Calculated properties

## chalcopyrite copper aluminium ditelluride
HSE06+D3 results
magnetization M: 0.00 Bohr magnetons per atom

## AcNiGe in P4/nmm, (001) surface, without spin polarization
r2SCAN+rVV10 results
E_surf: 0.52 J/m^2

## Y2Zr4C3N3 in P-3m1
r²SCAN results
magnetization M: 0.00 Bohr magnetons per atom

## dilithium tungstate in Fd-3m
HSE06 results
computed smallest direct gap: 6.39 eV

## Zr2Ir9Pt4Al5 in P4/mmm, (001) surface
r²SCAN results
E_surf: 2.34 J/m^2

## CsCl-type ZrPd
r2SCAN+rVV10 results
magnetization M: 0.00 Bohr magnetons per atom

## BaSrAuGa in F-43m, (110) surface
r2SCAN+rVV10 results
E_surf: 0.63 J/m^2

## La3AsS3 in P222_1
r2SCAN+rVV10 results
magnetization M: 0.00 Bohr magnetons per atom

## GaAs:Zn ([Zn] = 10^20.56 cm⁻³, growth temperature 1000 °C, anion share 0.8)
VASP (PBEsol) results
log10 of the free hole concentration p in cm⁻³: 20.56
log10 of the compensating charge density in cm⁻³: 17.74
log₁₀(solubility/cm⁻³): 20.93
dopant supersaturation: -0.284 eV

## elemental cadmium in P-3m1
r2SCAN+rVV10 results
enthalpy of formation: 0.01 eV/atom
observed: Cd (α): formation enthalpy -0.14 kcal/mol (298 K, relative to gamma Cd)

## Li3AlTe3 in P1
r2SCAN+rVV10 results
ρ: 3.90 g/cm^3
cohesive energy: 3.24 eV/atom

## AlB2-type tantalum diboride
r²SCAN results
ρ: 12.30 g/cm^3
electronic density of states at the Fermi level N(EF): 0.31 per eV per atom
observed: density 12.38 g/cm³

## CaRu2GeN in Cmcm, (112) surface
RPBE results
RPBE ΔE_ads(*N): -0.53 eV

## BiCuW2O8 in C2/c, niobium substitutional on tungsten
the study of a defect (r2SCAN, against HSE06's band edges, with one trapped carrier's self-interaction removed) results
acceptor-related emission peak energy: 1.53 eV
classical barrier for nonradiative carrier capture: 0.85 eV

## Bi2CuFeO6 in R3
r²SCAN results
largest local moment: 3.51 μ_B
magnetisation μ0M: 0.29 T
ferromagnetic stabilization energy relative to the lowest competing magnetic order: 116 meV per magnetic atom

## LaBSe3 in P2_1/c
r2SCAN+rVV10 results
volume: 23.9 Å3/atom

## Ge:Ga,Sn grown at 900 °C with [Ga] = 10^19.8 cm⁻³ and [Sn] = 10^20.7 cm⁻³
VASP (PBEsol with hybrid band edges) results
remark: in holes, at the solubility limit
log10 of the doping limit per cubic centimeter: 20.67

## CrB-type ScGa
PBE results
volume: 20.2 Å3/atom
observed: volume 19.98 Å³/atom (diffraction)

## calcium monoaluminate in P2_1/m, compare: structure
PBE against the same structure results
E_PBE − E_PBE(lower structure in the trial's report): 1 meV/atom

## cubic double perovskite Ba2ScTaO6
r²SCAN results
ρ: 7.09 g/cm^3
ΔE vs. competing phases: -103 meV/atom
cohesive energy: 6.81 eV/atom

## PbSnF8 in Cmmm
HSE06 results
computed E_gap: 4.22 eV

## strontium thioaluminate in I-42d
HSE06 results
computed smallest direct gap: 3.52 eV

## CsAgBr2 in P-4m2, element: Ag, temperature: 600, vacancies: 0
PET-MAD corrected by r2SCAN+rVV10, by classical dynamics results
log₁₀ of the 600 K Ag self-diffusivity D* (defect-free lattice, may be an upper limit): -4.93 log₁₀ of cm²/s
log₁₀ Ag-ion conductivity (or upper bound) of the defect-free crystal at 600 K from MD with a DFT-corrected potential: -0.27 S/cm
activation energy of silver self-diffusion in the defect-free crystal from molecular dynamics with a DFT-corrected interatomic potential: 0.13 eV

## surface of H–Si–NH–Si(O)(O)–SH dimers
r2SCAN ΔSCF with a full core hole results
ΔEB(N 1s): -0.39 eV

## H–Si(O)(O)–O–Si–CCH dimers at −2% strain
PBE results
strain and steric energy: 0.82 eV per dimer

## LaRh2Si2 in I4/mmm
r²SCAN results
ρ: 7.56 g/cm^3
ΔE vs. competing phases: -62 meV/atom
cohesive energy: 5.95 eV/atom
electronic density of states at the Fermi level N(EF): 0.50 per eV per atom

## Sc2Pt2Hg in P4mm
r2SCAN+rVV10 results
ρ: 12.17 g/cm^3
ΔE vs. competing phases: 46 meV/atom
cohesive energy: 5.28 eV/atom
electronic density of states at the Fermi level N(EF): 0.46 per eV per atom

## AcAl2 in P4/nmm
r²SCAN results
volume: 26.6 Å3/atom

## dinickel boride in I4/mcm, (211) surface, without spin polarization
r2SCAN+rVV10 results
E_surf: 2.77 J/m^2

## Sr3ScRhO6 in R-3c
r²SCAN results
ρ: 5.64 g/cm^3
ΔE vs. competing phases: -54 meV/atom
cohesive energy: 5.75 eV/atom

## KSiBO4 in P-6
r²SCAN results
ρ: 2.89 g/cm^3
ΔE vs. competing phases: 42 meV/atom
cohesive energy: 6.00 eV/atom

## ScZrN2 in R-3m
HSE06 results
enthalpy of formation: -1.99 eV/atom